TiPd2 [Immm]
functional: DFT-r2SCAN
volume: 15 Å³/atom

SrO2 [Pnma]
functional: r2SCAN+rVV10
volume: 15 Å³/atom
observed: SrO2 (I4/mmm): volume = 13.76 Å³/atom (diffraction)

spinel Ga2O4Zn
functional: DFT-r2SCAN
volume: 10 Å³/atom

NiPdZn2 [Pmmm]
functional: DFT-r2SCAN
volume: 13 Å³/atom

Ag6ClF2 [P-3m1]
functional: r2SCAN+rVV10
volume: 16 Å³/atom

CdLiMgSn [F-43m]
functional: DFT-PBEsol
volume: 20 Å³/atom

InPdTh [P-62m]
functional: r2SCAN+rVV10
volume: 23 Å³/atom

FeSbTe [P21/c]
functional: DFT-r2SCAN
volume: 20 Å³/atom

ordered Na0.5Li0.5In [F-43m]
functional: DFT-PBE
volume: 23 Å³/atom

Sr3In2P4 [Pnnm]
functional: DFT-r2SCAN
volume: 27 Å³/atom

H2Li2PdPt [P4/mmm]
functional: DFT-r2SCAN
volume: 10 Å³/atom

CaCu4Sn2 [I4/mcm]
functional: DFT-r2SCAN
volume: 18 Å³/atom